DFT results

SbVSe4 in P-6m2 was studied in PBE+D3(BJ), where its formation energy equals -0.26 eV/atom. In the lab, RuTa (Pm-3m) shows a volume of 16.19 Å³/atom (diffraction). Within vdW-DF-cx, B2 RuTa is found to have a volume of 15.6 Å³/atom. GaInAl₂O₆ in #146 (under biaxial strain of -1% in the (0001) plane) was studied in DFT-PBE, where its volume equals 9.9 Å³/atom. Within PW91, CuAgY₂Cl₈ in #81 is found to have an electron effective mass of 1.35 m_e.